Computed values

formula  symmetry  lab value  theory  theoretical band gap [eV]
C18H18CuN8O16  P-1  -  HSE06  3.0
Sr5Ta4O15  P-3c1  Sr5Ta4O15 (P-3m1): band gap 4.75 eV (powder)  HSE06  4.9
C20H18CdN8O10  P-1  -  HSE06  2.5
CsRb3Mg2Sn2  Pm  -  HSE06  0.5
CaScZr2N4  Imma  -  HSE06  0.0
SrNiOsO6  P312  -  HSE06  1.2
K2PaSb2Se6  C2/m  -  HSE06  2.1
C12H16Cl3Cu3N4  P-1  -  HSE06  2.5